Simulation summary

Q: What does r2SCAN+U give for Mo3ReO12 (P21) (no spin)?
A: The density is 5.18 g/cm³ and the states at Fermi level is 0.133 per eV per atom.

Task: estimate the derived from r2SCAN and from the RPA on formation and cohesion (on r2SCAN's orbitals) result for TiWN$_2$ (P4/mmm, tetragonal).
Answer: excess of the RPA's formation energy over the functional's 0.09 eV per atom

Q: What does r2SCAN give for CuAlTeS (Cc)?
A: The volume is 22.5 Å³/atom.

Task: estimate the r2SCAN result for SiBr$_4$ (Pbcn, orthorhombic).
Answer: volume 37.0 Å³/atom
Measurements on SiBr4 (P21/c) find a volume of 33.91 Å³/atom (147 K, diffraction).